DFT results

Rh2TaTi3 [P4/mmm] by DFT-r2SCAN → states at the Fermi level per eV per atom of its element (Ti 3d) 0.67, states at the Fermi level per eV per atom of its element (Ta 5d) 0.70, states at the Fermi level per eV per atom of its element (Rh 4d) 0.41
Sn2Mn3Se2 [R-3m] by DFT-r2SCAN → states at Fermi level with spin-orbit coupling 0.43 per eV per atom
Nb2Se2IBr [Imm2] by r2SCAN+rVV10 → nearest neighbours (Nb–Se) 2.50 Å, nearest neighbours (Nb–Br) 2.83 Å, nearest neighbours (Nb–I) 3.01 Å
PtLuSi [Pnma] by DFT-r2SCAN → shear modulus 71.6 GPa, Young's modulus 186 GPa, Poisson ratio 0.30, density 12.4 g/cm³, hydrostatic bulk modulus 150 GPa, universal anisotropy index 0.30
Sr2WO5 [C2/c] by GW (G₀W₀@r2SCAN) → theoretical band gap 4.4 eV; vs measured: Sr2WO5 (Pna21): band gap = 4.0 eV (powder, UV-vis diffuse reflectance)
6H-perovskite Ir2YBa3O9 by DFT-r2SCAN → electrons per atom (filled shells, Ba 5p) 5.9, band centre from the Fermi level (filled shells, Ba 5p) -12.14 eV, electrons per atom (filled shells, Y 4d) 1.3, band centre from the Fermi level (filled shells, Y 4d) -3.74 eV, electrons per atom (filled shells, Ir 5d) 6.5, band centre from the Fermi level (filled shells, Ir 5d) -4.26 eV
SrMgSe2 [R-3m] by r2SCAN+rVV10 → mean electron mass 0.42 m_e
C26H34N4O6S2 [P-1] by DFT-HSE06 → theoretical band gap 4.3 eV
MnTi6Se2 [P-62m] by DFT-r2SCAN → energy of formation -0.6 eV/atom
WSrBa2O6 [R-3] by DFT-r2SCAN → mean electron mass 0.89 m_e
Y2ScAlO6 [P21/c] by DFT-r2SCAN → field gradient Vzz (Y) -7.90 ×10²¹ V/m², field gradient's asymmetry (Y) 0.37, field gradient Vzz (Sc) -0.80 ×10²¹ V/m², field gradient's asymmetry (Sc) 0.81, quadrupole coupling size (Sc) 4.23 MHz, highest NQR line (Sc) 0.843 MHz
In4Au2La [Pnma] by DFT-r2SCAN → field gradient Vzz (La) 6.67 ×10²¹ V/m², field gradient's asymmetry (La) 0.61, quadrupole coupling size (La) 33.2 MHz, highest NQR line (La) 6.85 MHz
K3Mg(CO3)(PO4) [Pmmn] by DFT-r2SCAN → electron density of states mass 0.60 m_e, effective density of conduction states at 300 K 1.2e+19 per cm³, distance to the next conduction band 0.91 eV, hole mass 7.5 m_e, hole density of states mass 9.7 m_e, effective density of valence states at 300 K 7.6e+20 per cm³
PbYb3O [Pm-3m] by DFT-HSE06 → theoretical band gap 0.0 eV
In6RhCa [P4/mmm] by DFT-r2SCAN → mean Bader charge (Ca) 1.40 e, mean Bader charge (Rh) -0.99 e, mean Bader charge (In) -0.07 e
SnBaF6 [Fm-3m] by DFT-r2SCAN → energy above hull 60 meV/atom, cohesive energy 4.63 eV/atom, density 3.24 g/cm³, formation energy with spin-orbit coupling -3.306 eV/atom